CaZnP2 (P21/m) was studied in r²SCAN, where its volume per atom equals 19.4 A^3/atom. LiCaO (P42/mmc) was studied in r²SCAN, where its volume per atom equals 15.3 A^3/atom. Within r²SCAN, MgZr4N6 (C2/m) is found to have a volume per atom of 12.8 A^3/atom. Within r²SCAN, MgSi5C5 (P3m1) is found to have a volume per atom of 10.8 A^3/atom. KNbWO6 (P2) was studied in r2SCAN+U, where its volume per atom equals 13.5 A^3/atom. Within HSE06, K3CuSn4 (Pmmn) is found to have a volume per atom of 36.2 A^3/atom. LuInSe2 (R-3m) was studied in r²SCAN, where its volume per atom equals 27.5 A^3/atom. K2MgGeO4 (Pca21) was studied in r²SCAN, where its volume per atom equals 15.4 A^3/atom. (SF3)(BF4) (P31) was studied in HSE06+D3, where its volume per atom equals 15.7 A^3/atom. Measurements on (SF3)(BF4) (Pnma) find a volume of 13.77 Å³/atom (diffraction). Cr3BeSiB4 (Imm2) was studied in PBEsol, where its volume per atom equals 8.2 A^3/atom. Li5Mg2AlP4 (I-42m) was studied in r²SCAN, where its volume per atom equals 17.1 A^3/atom. Within r²SCAN, Cs11BaYZr5As12 (P1) is found to have a volume per atom of 41.4 A^3/atom. Within r²SCAN, RuPtAl2 (P21) is found to have a volume per atom of 14.2 A^3/atom. Within r2SCAN+rVV10, Li3O(NO3) (P63/mmc) is found to have a volume per atom of 10.0 A^3/atom. Within r2SCAN0, HgSi2O5 (P21/c) is found to have a volume per atom of 15.7 A^3/atom. Y2NiB10 (Pbam) was studied in r²SCAN, where its volume per atom equals 9.8 A^3/atom. Ca3Y2As3 (P63/mcm) was studied in r²SCAN, where its volume per atom equals 25.4 A^3/atom. Within r²SCAN, Au5Si3 (Pnc2) is found to have a volume per atom of 18.4 A^3/atom. Within r²SCAN, K3Ba2P (R-3m) is found to have a volume per atom of 62.4 A^3/atom. Within MS2, YPtCu (Pnma) is found to have a volume per atom of 18.3 A^3/atom. Within r²SCAN, Hf2CoCuSn2 (Pmn21) is found to have a volume per atom of 17.9 A^3/atom. Li2IrH3 (Immm) was studied in PBEsol, where its volume per atom equals 7.8 A^3/atom. TiCoPo (F-43m) was studied in r²SCAN, where its volume per atom equals 18.7 A^3/atom. Rb2K4O (P21/m) was studied in r²SCAN, where its volume per atom equals 61.9 A^3/atom. Within r²SCAN, B2 NiAl (Pm-3m) is found to have a volume per atom of 11.7 A^3/atom. As measured, NiAl (Pm-3m) has a volume of 11.96 Å³/atom (diffraction). Mn2SnS4 (Cmmm) was studied in r²SCAN, where its volume per atom equals 20.1 A^3/atom. MgNi2V2O8 (Cmce) was studied in r²SCAN, where its volume per atom equals 10.7 A^3/atom. Na2CuTiO4 (C2/c) was studied in r2SCAN+U, where its volume per atom equals 10.6 A^3/atom. Within r²SCAN, LuCu6Ta7O22 (R-3) is found to have a volume per atom of 11.9 A^3/atom. Rb2BaGeTe4 (P213) was studied in r2SCAN+rVV10, where its volume per atom equals 40.3 A^3/atom. Within optB86b-vdW, PdPb3Bi2 (I4/mcm) is found to have a volume per atom of 28.6 A^3/atom. Within HSE06, SrGe4O9 (P321) is found to have a volume per atom of 12.8 A^3/atom. Measurements on it find a volume of 12.60 Å³/atom (293 K, diffraction).